Computed values

Task: estimate the r2SCAN result for ordered Rb0.5Na0.5PbP (P3m1).
Answer: electron effective mass m* 0.18 m0

Task: estimate the LDA result for InGaAl5As7 (R3m) (remark: doubtful: it includes the strain energy of another functional's geometry).
Answer: ΔHf -0.42 eV/atom

Task: estimate the r2SCAN result for NbWRu2Ni4Si10 (C2).
Answer: ΔHf -0.31 eV/atom

Q: What does HSE06 give for AuInGeS4 (I-4)?
A: The calculated smallest direct gap is 2.130 eV.

Q: What does r2SCAN give for Ni2CuSn (Fm-3m) (sheared by +1.5% between the [110] and [001] axes)?
A: The N(E) within ~0.2 eV of EF is 0.519 states/eV per atom, the mean magnitude of the group velocity on the Fermi surface is 6.459 10⁵ m/s, the elastic strain energy is 0.874 meV atom⁻¹ and the shear stress is 1.457 GPa.

Task: estimate the PBEsol result for MnFePt4Ga2 (P4/mmm).
Answer: lowest zone-centre optic mode frequency (negative when imaginary) 65.87 1/cm

Task: estimate the rVV10 result for TiSn2NbSe8 (P3m1) (ε_biax = -3% in the (0001) plane, all other strains zero).
Answer: N(E) within ~0.4 eV of EF 0.364 states/eV per atom, elastic strain energy 19.43 meV atom⁻¹ and mean in-plane normal stress in the tension-positive convention -4.477 GPa

Task: estimate the PBEsol result for Nb6FeBi2 (P-62m).
Answer: volume per atom 18.5 Å³ per atom

Task: estimate the vdW-DF result for HfTaS2Te2 (P3m1).
Answer: calculated bandgap 0.00 eV

Task: estimate the r2SCAN+rVV10 result for Ni3In2Sn3 (R-3m).
Answer: N(E) within ~0.2 eV of EF 0.481 states/eV per atom

Task: estimate the LDA result for Cr4Zn2CO (P-3m1) (remark: not the ground state; doubtful).
Answer: N(E) within ~0.2 eV of EF 1.066 states/eV per atom

Q: What does PET-OMAD-S (machine-learned potential) give for Ba2Se3 (P-1)?
A: The G_VRH is 13.36 GPa, the polycrystalline Young's modulus (Hill) is 35.68 GPa, the Poisson's ratio from the Hill-averaged bulk and shear moduli is 0.335, the polycrystalline longitudinal elastic wave velocity vl is 3.244 km s⁻¹, the vt (polycrystal) is 1.615 km s⁻¹ and the Debye temperature (elastic) is 167.9 K.

Q: What does PBEsol give for ordered Mg0.5Zn0.5S0.875Se0.125 (P3m1)?
A: The volume per atom is 21.2 Å³ per atom.

Q: What does rev-vdW-DF2 give for NbWS2Se2 (Pm) (-0.8% biaxial strain in the (001) plane)?
A: The volume per atom is 19.7 Å³ per atom.

Task: estimate the HSE06+D3(BJ) result for ordered Hf0.5Zr0.5Se0.5S2.5 (Pm) (remark: doubtful: it includes the strain energy of another functional's geometry).
Answer: ΔHf -1.48 eV/atom

Task: estimate the r2SCAN-L result for W2GaC (R-3m).
Answer: volume per atom 13.2 Å³ per atom

Task: estimate the r2SCAN result for TaTi5O12 (C2/m).
Answer: ΔHf -3.31 eV/atom

Q: What does DD-RSH-CAM give for C4H6N4O3Se2 (P-1) (at a pressure of 3 GPa)?
A: The calculated smallest direct gap is 5.533 eV.

Task: estimate the r2SCAN result for Hf5Mn4Cu (P4/mmm).
Answer: N(E) within ~0.2 eV of EF 0.869 states/eV per atom, degree of spin polarisation around EF -45.45 % and maximum spin magnetic moment on a single atom 1.426 Bohr magnetons

Task: estimate the r2SCAN result for URhAl (P-62m) (+0.75% [0001] uniaxial strain).
Answer: magnetization M 0.74 μ_B/atom
Measurements on URhAl (P-62m) find a net moment of 0.35 μB/atom (at 2 K, by magnetometry, on a single crystal).

Task: estimate the HSE06 result for NiGe (P63/mmc).
Answer: N(E) within ~0.2 eV of EF 0.346 states/eV per atom and mean magnitude of the group velocity on the Fermi surface 9.653 10⁵ m/s

Task: estimate the r2SCANh result for AgPO3 (R-3).
Answer: calculated smallest direct gap 2.514 eV

Q: What does GAM give for Co9ZnGa2 (P4/mmm) (at a pressure of 8 GPa)?
A: The N(E) within ~0.4 eV of EF is 1.433 states/eV per atom, the degree of spin polarisation around EF is -82.34 % and the maximum spin magnetic moment on a single atom is 1.686 Bohr magnetons.

Q: What does r2SCAN+D3(BJ) give for InBi (P4/nmm) (+1.6% biaxial strain in the (110) plane) (remark: doubtful: the k-mesh, or the interpolation on it, may be too coarse)?
A: The N(E) within ~0.2 eV of EF is 0.236 states/eV per atom and the mean magnitude of the group velocity on the Fermi surface is 5.800 10⁵ m/s.

Task: estimate the r2SCAN+rVV10 result for Hf3C2Sb (P63/mmc) (+1.5% biaxial strain in the (0001) plane).
Answer: N(E) within ~0.4 eV of EF 0.345 states/eV per atom

Task: estimate the PBEsol result for Ba3CaHf2Se8 (P-3m1).
Answer: calculated bandgap 1.57 eV

Task: estimate the rVV10 result for W2Ru (P-3m1).
Answer: N(E) within ~0.2 eV of EF 1.062 states/eV per atom

Q: What does vdW-DF give for SnReF6 (R-3)?
A: The magnetization M is 0.38 μ_B/atom.

Task: estimate the MS-PBEl result for In3Sb2As (I4/mmm) (-0.8% [110] uniaxial strain).
Answer: N(E) within ~0.2 eV of EF 0.553 states/eV per atom

Task: estimate the MACE-MPA-0 (machine-learned potential) result for Mo2CrTaN4 (P-3m1).
Answer: G_VRH 165.2 GPa, polycrystalline Young's modulus (Hill) 435.1 GPa, single-crystal elastic constant C11 613.3 GPa, single-crystal elastic constant C12 275.2 GPa, single-crystal elastic constant C13 275.5 GPa and single-crystal elastic constant C33 687.6 GPa

Task: estimate the r2SCAN+D3(BJ) result for C11H7N (P21) (+2.25% biaxial strain in the (001) plane).
Answer: unit-cell edge length a 3.939 Å, b 13.81 Å, unit-cell parameter c 7.215 Å, density 1.317 g/cm3, mean NN distance 1.141 Å and min. H–1NN distance 1.082 Å

Task: estimate the MACE-MPA-0 (machine-learned potential) result for Y5SbBi4 (I4/m).
Answer: G_VRH 31.07 GPa, polycrystalline Young's modulus (Hill) 77.88 GPa, single-crystal elastic constant C11 112.3 GPa, single-crystal elastic constant C12 28.73 GPa, single-crystal elastic constant C13 17.04 GPa and single-crystal elastic constant C33 123.9 GPa